MS-PBEl run on hcp Ru (P63/mmc), +1% [1-100] uniaxial strain finished: average volume per atom = 13.5 Å³ per atom; vs experiment: unstrained Ru (P63/mmc): volume = 13.55 Å³/atom (diffraction)
HSE06 run on WRu2Zn (P4/mmm) finished: E_form = -0.18 eV atom⁻¹
PBEsol run on Na2YBiSe4 (P2/m) (remark: doubtful) finished: electron band mass = 0.23 mₑ
r²SCAN run on MgSnN2 (Cm), keeping the MgGeN2 lattice finished: calculated direct band gap = 1.492 eV; vs experiment: unstrained MgSnN2 (alloy, Fm-3m): band gap = 2.3 eV